formula	space group	system	method	remark	mean atomic volume [Å³/atom]	measured
TaPtGa	F-43m	-1% uniaxial strain along [110]	DFT (PBEsol)	-	17.8	-
Pb3CdTe4	Pmmm	ε_biax = +2% in the (001) plane	GFN1-xTB (tight binding)	-	30.6	-
Au2In2TeSe3	C2	-	HSE06 hybrid DFT	-	29.1	-
Au3Cu	Pm-3m	-	PET-OMat-S (machine-learned potential)	-	16.5	volume = 15.76 Å³/atom (diffraction)
MgYZn2Hg	I-4m2	-	DFT-LDA	-	19.1	-
Ga6Se5S	P3m1	uniaxially strained by +2.4% along [1-100]	DFT-LDA	-	23.2	-
Ti2WAl9	Fmmm	-	PET-OMat-S (machine-learned potential)	-	15.5	-
macedonite (PbTiO3)	-	-	SevenNet-l3i5+D3(BJ) (machine-learned potential)	-	12.9	volume = 12.67 Å³/atom (158 K, diffraction)
ScHfZn4	P4/mmm	-	r2SCAN meta-GGA	-	16.6	-
Y2CuSn	P4/mmm	-	DFT (PBEsol)	-	23.2	-
TiNb2Al9	Fmmm	at 10 GPa	r2SCAN meta-GGA	-	14.7	-
BaSrSn	F-43m	-	DFT (PBEsol)	-	44.6	-
TaNbTe2	P-62m	-	MACE-MPA-0 (machine-learned potential)	doubtful: it relaxed to a cell whose proportions differ from the given one's by over 8%	20.7	-
Na2LiTlI4	Cmmm	-0.5% biaxial strain in the (010) plane	PET-MAD-S 1.6 (machine-learned potential)	-	33.8	-
Cr2S3Se	P3m1	at 4 GPa	r²SCAN+D3(BJ)	-	15.7	-
Pb3SnSTe3	R3m	+1% uniaxial strain along [0001]	r²SCAN+rVV10	-	31.5	-
Ba2Ca2Au4As3P	Cm	at 3 GPa	HSE06 hybrid DFT	-	23.3	-
Cs2TiSe3	Cmcm	-	PET-MAD-S 1.6 (machine-learned potential)	-	35.2	-
TiIr	Pmma	-	HSE06 hybrid DFT	-	14.9	TiIr (P4/mmm): volume = 14.74 Å³/atom (diffraction)
Pt8NiPd	P4/m	ε_biax = +1.6% in the (001) plane	DFT (PBEsol)	-	14.7	-
Co4GeSi	P4/mmm	-	HSE06 hybrid DFT	doubtful	13.4	-
antiperovskite Ba3SnO	Pm-3m	-	DFT (PBEsol)	-	31.3	volume = 32.34 Å³/atom (diffraction)
CdHfO3	R3c	-	optB88-vdW	-	12.9	-
chalcopyrite ZnSiP2	I-42d	-	DFT (PBEsol)	-	18.7	-